formula; space group; system; method; remark; net moment [μB per atom]; expt.
chromium nickel phosphide CrNiP; P-62m; -; rMS-RPBEl; -; 1.0; CrNiP (Pnma): saturation moment per atom = 0.272 μB (polycrystal, 4.2 K, SQUID magnetometry)
1T-MnSe2; -; -; r²SCAN+rVV10+SOC; -; 1.0; MnSe2 (P-3m1): saturation moment per atom = 1.3 μB (monolayer, film, approximate, MBE-grown on GaSe-seeded GaAs)
Y-Co-Ni-Pd compound Y6Co4NiPd; I4/mmm; uniaxial strain ε = +2.4% along [100]; DFT (r2SCAN); -; 0.2; -
L12 CrPd3; -; -; OFR2; -; 0.0; -
K2CrOCl5; Cm; -; rev-vdW-DF2+U; -; 0.1; -
ordered MnFe2Al1.5In1.5; I4/mmm; -; TM; -; 1.0; -
MnNi; P4/mmm; on the lattice of MnCu; hybrid DFT (HSE06); doubtful: the cells may be in different spin or electronic states, so their differences needn't come from the stated change; 0.1; -
Co-Ni compound Co3Ni5; P2/m; -; DFT-LDA; -; 1.0; -
Mo3TeS8; R-3m; -; rev-vdW-DF2; -; 0.2; -
Ta6Mn4CoPd; I4/mmm; -; DFT (PBEsol); -; 0.1; -
Mn-Pd-In compound MnPd2In; Fm-3m; biaxially strained by -0.75% in the (001) plane; hybrid DFT (HSE06); -; 1.2; -
Nb-Mn-Ru compound NbMnRu2; P4/mmm; -; r²SCAN-L; -; 1.0; -
L12 VPt3; -; uniaxial strain ε = -1% along [111]; LAK; doubtful; 0.4; unstrained VPt3 (Pm-3m): saturation moment per atom = 0.025 μB (4.2 K, high-field magnetization to 150 kOe)
GdOBr; P4/nmm; -; PBEsol+SOC; -; 2.3; -
rutile CrO2; P42/mnm; -; OFR2; not the ground state; 0.0; saturation moment per atom = 0.667 μB (tetragonal, low temperature)
Cs2MoF5; P4/mmm; +1.5% biaxial strain in the (001) plane; r²SCAN+D3(BJ)-ATM; not the ground state; 0.4; -
calcium rhodium oxide CaRh2O6; P-31m; -; WC; -; 0.2; -
ordered CoAl0.75Ga0.25Ge; I4mm; -; AM05; -; 0.1; -
cobalt nitride Co4N; Pm-3m; biaxially strained by +1.5% in the (111) plane; DFT (r2SCAN); -; 1.4; -
Co-Cu-Al compound Co3CuAl2; P4mm; biaxially strained by +3% in the (001) plane, cell otherwise fixed; PBEsol+SOC; -; 0.4; -
calcium zirconium manganese oxide Ca2ZrMnO6; Fm-3m; -; vdW-DF; not the ground state; 0.3; -
1T-CrSe2; -; -; DFT (r2SCAN); -; 0.8; -
brannerite-type CuV2O6; C2/m; -; DFT (PBEsol); -; 0.1; -
barium vanadium oxide Ba2V3O9; P2_1; -; r²SCAN+D3(BJ)-ATM; -; 0.1; -
Ge2MnSe4; R-3m; -; DFT (r2SCAN); -; 0.5; -
CaCoSn; P4/nmm; -; r²SCAN+rVV10; -; 0.5; -
chromium copper telluride CrCuTe4; P2/m; -; optPBE-vdW; -; 0.4; -
Mn3ZnN antiperovskite; -; -; DFT (r2SCAN); doubtful: two programs disagree under PBEsol; 2.0; -
Nb5Fe; P4/mmm; -; r²SCAN+SOC; -; 0.1; -
Ta-Ir-Co-Al compound TaIrCoAl; R3m; biaxially strained by -1% in the (110) plane; DFT-LDA; -; 0.0; -
vanadium thallium fluoride VTlF3; Pm-3m; -; TPSSh; -; 0.0; -
lithium chromium indium oxide Li2CrInO4; C2/m; -; TM; -; 0.0; -